compound; space group; system; method; remark; result; experiment
ordered GaP₀.₆As₀.₄; R3m, no. 160; -; PBEsol; -; "a-axis length 3.907 Å; unit cell dimension c 47.85 Å; crystal density 4.658 g/cm^3; nearest-neighbor distance averaged over all atoms 2.376 Å"; -
Sr₂PbZrO₆; P4/mmm, no. 123; -; PBEsol; -; atomic volume 14.6 Å³/atom; -
BaPbSn₂O₆; P4/mmm, no. 123; -; HSE06@PBE; -; calculated smallest valence-to-conduction band gap at the same k-point 3.592 eV; -
C; R-3, no. 148; -; SCC-DFTB (tight binding); -; atomic volume 5.6 Å³/atom; C (Fd-3m): volume 5.67 Å³/atom (313 K, diffraction)
MnCo₃; Pm-3m, no. 221; at the lattice parameters of TiCo₃; PBE; -; magnetic moment per atom 1.73 μB per atom; unstrained Co0.75Mn0.25 (alloy, Fm-3m): saturation moment per atom 0.5 μB (magnetisation)
PbCaHf₂O₆; P4/mmm, no. 123; -; PBEsol; without LO-TO splitting; ω_max(Γ) 844 cm-1; -
CuAu-ordered Ga2AsSb; P-4m2; -; PBEsol; -; atomic volume 25.7 Å³/atom; -
Pt; Fm-3m; -; PBE; -; "electronic density of states near the Fermi level (within about 0.2 eV) 1.874 states/eV per atom; Fermi-surface average of v_F 4.120 10⁵ m/s; G_VRH 54.63 GPa; Hill-averaged Young's modulus 152.8 GPa; C11 309.5 GPa; C12 221.0 GPa"; shear modulus 61 GPa (fcc), Young's modulus 168 GPa (fcc), C11 358 GPa (fcc), C12 250.7 GPa (cubic, single crystal)
CoAsO₃; R3c, no. 161; -; PBE; doubtful: it includes the strain energy of another functional's geometry; ΔH_f -0.86 eV per atom; -
ordered Ga₀.₅Al₀.₅Se₀.₅S₀.₅; P3m1, no. 156; -1.2% (0001) biaxial strain; PBE+D3(BJ); without LO-TO splitting; ω_max(Γ) 481 cm-1; -
CrMoN2; P3m1; -; PET-OMat-S (machine-learned potential); -; ΔH_f -0.39 eV per atom; -
Ga3InN4; Amm2; -; PBE; -; directional harmonic mean hole mass ⟨1/m_h*⟩⁻¹ 0.268 m_e; -
CdSnMgO₃; P4mm, no. 99; 2 GPa; LDA; -; calculated energy gap 0.95 eV; -
In2AlSb3; Imm2; on the lattice of Ga2AlSb3; r2SCAN; -; calculated energy gap 1.18 eV; -
Al₃AsSb₂; P3m1, no. 156; -; PET-OMAD-S (machine-learned potential); without LO-TO splitting; ω_max(Γ) 345 cm-1; -
Cd₄MnS₅; R3m, no. 160; -; r2SCAN; -; highest spin magnetic moment among all atomic sites 4.384 Bohr magnetons; -